At the r²SCAN level, monoclinic Ge$_2$SiN$_4$ [Cc] shows a static ε$_r$ of 10.2.
At the PBE level, cubic rubidium hexabromotellurate [Fm$\bar{3}$m] (same cell size and shape as Rb$_2$TeCl$_6$) shows a static ε$_r$ of 9.0.
Measurements on Ta2O5 (phase not stated) find a static permittivity of 24 (approximate value). At the PBEsol level, orthorhombic tantala [Cmmm] shows a static ε$_r$ of 112.7.
When unstrained HfS2 (CdI2 type, P-3m1) is measured, the static permittivity is 23.1 (in the basal plane, 298 K, from oscillator fit to reflectance, infrared reflectance). According to PBE+D3(BJ), 1T-HfS2 [P-3m1] (-2% biaxial strain in the (0001) plane) has a static ε$_r$ of 31.5.
At the PBEsol level, trigonal AlBN$_2$ [P3m1] (under uniaxial strain of -1.2% in the [0001] direction) shows a static ε$_r$ of 10.4.
At the PBE level, OsPAs [Pmn21] (at 8 GPa) (remark: doubtful) shows a static ε$_r$ of 30.3.
As measured, unstrained Li2O (Fm-3m) has a static permittivity of 6 (at 7-15 GHz, before irradiation, microwave cavity perturbation). At the PBE level, cubic lithium oxide [Fm$\bar{3}$m] (+2.4% biaxial strain parallel to (001)) shows a static ε$_r$ of 8.4.
In experiments on unstrained ZnTe (F-43m), the static permittivity is 10. According to PBE, cubic zinc telluride [F$\bar{4}$3m] (under uniaxial strain of -4.5% in the [110] direction) (remark: doubtful) has a static ε$_r$ of 11.8.
As measured, Li2SrTa2O7 (Cmcm) has a static permittivity of 24.2 (powder, microwave dielectric measurement). According to PBEsol, Ruddlesden–Popper Li$_2$SrTa$_2$O$_7$ [I4/mmm] has a static ε$_r$ of 50.9.
At the PBE level, CaCN2 [R-3m] (+4.5% shear strain between [0001] and [1-100]) shows a static ε$_r$ of 8.4.
At the PBEsol level, MgZnO2 [P3m1] (+1.5% biaxial strain in the (0001) plane, other dimensions held) shows a static ε$_r$ of 8.1.
At the PBE+D3(BJ) level, Al4SeS3 [P3m1] (on the lattice of Ga4SeS3) shows a static ε$_r$ of 8.2.
As measured, AlP (F-43m) has a static permittivity of 9.8 (compilation). According to PBE, wurtzite aluminum phosphide [P6$_3$mc] has a static ε$_r$ of 10.5.
At the PBE level, trigonal InAl$_2$P$_2$As [P3m1] (applied [1$\bar{1}$00]–[11$\bar{2}$0] shear of +1.12%) (remark: doubtful) shows a static ε$_r$ of 12.5.
According to PBEsol, tetragonal Zn$_2$SSe [P$\bar{4}$m2] (+1.5% biaxial strain parallel to (100)) has a static ε$_r$ of 10.0.
According to LDA, trigonal Mg$_3$S$_2$Se [P$\bar{3}$m1] (-2% biaxial strain parallel to (11$\bar{2}$0)) has a static ε$_r$ of 13.9.